## hexagonal LaBr₃, O-for-Br substitution (OBr), with 16.7% oxygen
DFT-HSE06 results
remark: doubtful: a hybrid seldom loses a moment, so this one has probably kept a false state from its start
calculated widest gap near the Fermi level: 3.512 eV
calculated gap between filled and empty levels: 0.000 eV
net spin moment of the cell: 0.000 μB
largest spin moment on one atom: 0.000 μB
lab value: undoped LaBr3 (P63/m): band gap 5.9 eV

## GaS (gallium sulfide) in R3̄m, Ru-for-S substitution (RuS), substitution level 1/14
DFT-HSE06 results
remark: doubtful
calculated widest gap near the Fermi level: 1.187 eV
lab value: GaS (3-layer polytype, R-3m): band gap 2.55 eV (film, room-temperature photoluminescence)

## ordered Cd₀.₅Zn₀.₅Se in I4̄2d, neutral antisite Cd on the Zn sublattice (CdZn), 32-atom supercell
M06 results
calculated widest gap near the Fermi level: 2.221 eV
calculated gap between filled and empty levels: 2.221 eV
lab value: undoped Cd0.5Zn0.5Se (alloy, F-43m): band gap 2.1 eV (experimental value quoted from Adachi's 2009 compilation)

## LaTaN2O in Pbcm, neutral Ta vacancy, 40-atom cell
DFT-r2SCAN results
calculated widest gap near the Fermi level: 0.902 eV
calculated gap between filled and empty levels: 0.000 eV
lab value: undoped LaTaN2O (monoclinic perovskite, C2/m): band gap 1.95 eV (powder, UV-vis diffuse reflectance)

## Pb₆S₂Se₃Te in P1̄, neutral S vacancy defect (VS), 36-atom supercell
BEEF-vdW results
calculated widest gap near the Fermi level: 0.346 eV
calculated gap between filled and empty levels: 0.346 eV

## MgB₂GeO₆ in R3̄, neutral O vacancy defect (VO), 40-atom supercell
DFT-HSE06 results
calculated widest gap near the Fermi level: 5.185 eV
calculated gap between filled and empty levels: 5.185 eV

## ordered Sc₀.₅In₀.₁₂₅Ga₀.₃₇₅N in P3m1, neutral N vacancy defect (VN) (site 8 of 8), 48-atom supercell
r2SCAN+rVV10 results
calculated widest gap near the Fermi level: 0.905 eV
calculated gap between filled and empty levels: 0.351 eV

## BaH5O3Br in P4/nmm, S substituting for Br, 1 in 4
vdW-DF2 results
calculated widest gap near the Fermi level: 3.848 eV
calculated gap between filled and empty levels: 0.236 eV

## ordered In₀.₈₇₅Al₀.₁₂₅P in Fmm2, neutral In vacancy defect (VIn) (site 2 of 3), 32-atom supercell
mBEEF results
calculated widest gap near the Fermi level: 1.359 eV
calculated gap between filled and empty levels: 0.000 eV

## MgCd7Se6Te2 in C2, neutral Cd-on-Te antisite, 32-atom cell
DFT-HSE06 results
calculated widest gap near the Fermi level: 1.231 eV
calculated gap between filled and empty levels: 1.231 eV

## KLaGeS₄ in P2₁, neutral S self-interstitial (Sᵢ), 28-atom supercell
PBEsol0 results
calculated widest gap near the Fermi level: 4.061 eV
calculated gap between filled and empty levels: 4.061 eV
lab value: undoped KLaGeS4 (monoclinic, P21): band gap 3.4 eV

## Cs3PtH5 in P4/mbm, Au substituting for Pt, 1 in 4
mTASK results
calculated widest gap near the Fermi level: 3.122 eV
calculated gap between filled and empty levels: 1.287 eV